Computed values

magnesium phosphide [Pn-3m, no. 224] was studied in MACE-MPA-0 (machine-learned potential), where its volume equals 21.6 Å³ per atom. Experimentally, Mg3P2 (Pn-3m) has a volume of 20.75 Å³/atom (diffraction).